Crystal, Space group, System, Method, Remark, Calculated lowest direct bandgap [eV], experimental value
Os2Si3, Pbcn, -, HSE06, -, 1.51, "band gap = 2.3 eV (direct, approximate)"
NaInSe2, R-3m, at the r²SCAN equilibrium geometry, evGW0, -, 2.56, -
Mg2GeSe4, Pnma, on the r2SCAN structure, HSE06 with spin-orbit coupling, -, 2.45, "band gap = 2.02 eV (orthorhombic, single crystal)"
1T-ZrSe2, P-3m1, on the r2SCAN+rVV10 structure, G0W0 from r2SCAN, -, 2.02, smallest direct gap = 1.61 eV
CuSe3Br, Pmna, -, PBEsol, -, 0.99, -
delta-Y2S3, P21/m, on the r2SCAN structure, G0W0 from r2SCAN, -, 2.91, band gap = 2.58 eV (monoclinic)
Li2WO3(TeO3), P21/c, -, HSEsol, -, 4.85, -
stannite copper cadmium tin selenide, -, -, r2SCAN0, -, 1.58, band gap = 0.96 eV (tetragonal)
inverse spinel magnesium thioindate, Imma, at the r²SCAN equilibrium geometry, G0W0 from r2SCAN, -, 2.37, -
beta-KBiSe2, -, -, vdW-DF3-opt2, -, 1.40, "KBiSe2 (alloy, Fm-3m): band gap = 0.84 eV (diffuse reflectance)"
RbClO3, R3m, -, r2SCANh, -, 6.66, -
Sr2SnSe5, P21212, -, HSE06, -, 1.92, -
defect chalcopyrite CdIn2Te4, I-4, on the r2SCAN+rVV10 structure, HSE06, -, 1.67, smallest direct gap = 1.25 eV
Rb2AgVS4, Fddd, based on the r²SCAN-rVV10 crystal structure, HLE17, -, 1.63, -
MgAl2O4 spinel, Fd-3m, -, optB86b-vdW, -, 5.35, -
Ga2Sn2S5, Pna21, at the r²SCAN equilibrium geometry, an optimally tuned hybrid with spin-orbit coupling, -, 2.61, -
manganese(II) metasilicate clinopyroxene, -, -, LDA, -, 1.57, -
CdI2-type germanium(II) iodide, -, based on the r²SCAN-rVV10 crystal structure, QSGW, -, 3.16, band gap = 2.59 eV (optical measurement)
tetragonal KN3, I4/mcm, -, r2SCANh, -, 5.45, -
MoI2, Cmce, -, "HSE06, corrected for spin-orbit coupling", it relaxed far from the starting structure, 2.46, -
RbSn2Br5, I4/mcm, on the r2SCAN+rVV10 structure, mBJ, -, 3.05, "optical gap = 3.2 eV (powder, optical spectroscopy)"
columbite calcium metaniobate, -, at the r²SCAN equilibrium geometry, PBE0, -, 6.19, -
tantalum(V) chloride (TaCl5), C2/m, -, HSE06+D3, -, 3.98, -
α-aluminum(III) oxide, R-3c, at the r²SCAN equilibrium geometry, HISS, -, 9.43, "optical gap = 8.8 eV (corundum (alpha), 300 K, optical spectroscopy)"
chalcostibite CuSbS2, Pnma, on the r2SCAN+rVV10 structure, HISS, -, 2.02, "smallest direct gap = 1.6 eV (300 K, optical absorption)"
B3 aluminium antimonide, -, -, revPBE+D3, -, 1.77, "smallest direct gap = 2.39 eV (zincblende, 0 K)"
BaHo2CuO5, Pnma, -, r2SCAN0, 4f levels left out, 5.27, -
SrTa2O6, Pnma, -, r2SCAN, -, 3.83, band gap = 4.4 eV (orthorhombic)
NaGe3P3, Pmc21, -, PBE0, -, 2.74, -
SrBi2Nb2O9, Cmc21, -, HSEsol, -, 3.56, band gap = 3.43 eV (orthorhombic)
alpha-calcium silicon nitride, -, at the r²SCAN equilibrium geometry, HSE06 with spin-orbit coupling, -, 4.75, "optical gap = 4.16 eV (orthorhombic, approximate value, diffuse reflection spectrum)"
rocksalt lead monoselenide, Fm-3m, based on the r²SCAN-rVV10 crystal structure, G0W0 from PBE, -, 0.73, "smallest direct gap = 0.29 eV (rocksalt, 300 K, direct)"